Stillinger-Weber (force field) run on monoclinic CdHgZn2Te4 in Cm, +1% uniaxial strain along [100] finished: average volume per atom = 31 Å³ per atom
DFT-HSE06 run on rhombohedral GaSbO3 in R3m finished: calculated band gap = 4.1 eV
DFT-HSE06 run on triclinic Zn2Ge2P2SbAs in P1, +1.6% biaxial strain in the (001) plane finished: average volume per atom = 23 Å³ per atom
DFT-HSE06 run on monoclinic BeCdSe2 in Cm, -0.75% biaxial strain in the (010) plane finished: calculated band gap = 2.6 eV
DFT (LDA) run on orthorhombic BaCu3O4 in Cmmm, +4.5% uniaxial strain along [001], other dimensions held finished: magnetization M = 0.0 Bohr magnetons per atom
DFT-PBEsol run on Zr2VC3 in I4/mmm (remark: without LO-TO splitting) finished: maximum zone-center phonon frequency (no LO-TO splitting) = 749 cm^-1
OFR2 run on tetragonal MgRuNi2C in P4/mmm (remark: doubtful: it includes the strain energy of another functional's geometry) finished: E_f = -0.1 eV per atom
DD-RSH-CAM run on 3R-molybdenum(IV) selenide in R3m, +0.5% uniaxial strain along [1-100] finished: calculated band gap = 1.4 eV; vs experiment: MoSe2 (R3m): optical gap 1.54 eV (nanostructure, 1 layer, photoluminescence)
DFT-r2SCAN run on YZnSbO in P4/nmm finished: average electron effective mass = 0.89 mₑ
DFT-r2SCAN run on rhombohedral Nb2PdC in R-3m finished: average volume per atom = 14 Å³ per atom
DFT-PBEsol run on tetragonal IrCu in I4_1/amd finished: direction-averaged ρλ = 8.604 10⁻¹⁶ Ω m², resistivity–mean free path product in the basal plane = 8.159 10⁻¹⁶ Ω m², ρλ along the c-axis = 9.654 10⁻¹⁶ Ω m², ν (Hill average) = 0.344, longitudinal acoustic velocity (polycrystalline average) = 4.891 km/s, aggregate shear-wave velocity V_S = 2.386 km/s
DFT-r2SCAN run on cubic Y3AlN in Pm-3m finished: frequency of the highest optical mode at Γ in the computed cell = 426.3 cm^-1, ν (Hill average) = 0.193, longitudinal acoustic velocity (polycrystalline average) = 6.347 km/s, aggregate shear-wave velocity V_S = 3.913 km/s, Debye temperature from elastic constants = 460.9 K
DFT-PBEsol run on orthorhombic ordered Sr0.75Ca0.25O in Cmmm finished: Debye temperature from elastic constants = 474.8 K
DFT-r2SCAN run on monoclinic CaTl2Br4 in C2/m finished: lowest optical phonon frequency at Γ (imaginary shown as negative) = 25.56 cm^-1, one-third of the trace of the high-frequency dielectric tensor = 3.786, mean long-wavelength refractive index = 1.946
MS-B86bl run on cubic Al3Co4Si4 in I-43m finished: D(E) averaged from about 0.4 eV below to about 0.4 eV above E_F = 0.382 states/eV per atom
DFT-HSE06 run on orthorhombic Mg2ZnCdHf2O8 in Imm2 finished: volumetric mass density = 6.869 g cm⁻³, mean distance to the closest neighbouring atom = 2.059 Å, lattice parameter a = 6.128 Å, length of lattice vector b = 6.353 Å, c-axis length = 8.836 Å, avg. NN distance at the Hf site (6 neighbors) = 2.088 Å
r2SCAN+SOC run on Pb4SSe2Te in R3m, at 3 GPa finished: average volume per atom = 28 Å³ per atom
PBEsol+D3(BJ) run on rhombohedral H6O2ICl in R3m finished: single-crystal elastic constant C33 = 8.52 GPa, single-crystal elastic constant C44 = 7.66 GPa, frequency of the highest optical mode at Γ in the computed cell = 2864 cm^-1, ν (Hill average) = 0.267
HSE06+D3(BJ) run on rhombohedral Te2Se in R3m, -2% biaxial strain in the (0001) plane finished: calculated lowest direct band-gap energy E_dir = 1.060 eV
DFT-PBEsol run on orthorhombic B4P3Sb in Amm2 finished: average volume per atom = 13 Å³ per atom
DFT-PBEsol run on monoclinic magnesium telluride (MgTe) in Cm finished: total (electronic + ionic) dielectric constant = 8; vs experiment: MgTe (β, wurtzite, P63mc): static permittivity 6.1
DFT-r2SCAN run on trigonal La2Zn3NiAl2 in P3m1 finished: volumetric mass density = 5.865 g cm⁻³, mean distance to the closest neighbouring atom = 2.651 Å, lattice parameter a = 4.312 Å, c-axis length = 10.31 Å, avg. NN distance at the Zn site (10 neighbors) = 2.885 Å
DFT (LDA) run on tetragonal CsMgP in P4/nmm finished: average volume per atom = 27 Å³ per atom
r2SCAN0 run on cubic MgS2 in Pa-3, +2% biaxial strain in the (001) plane finished: calculated lowest direct band-gap energy E_dir = 4.716 eV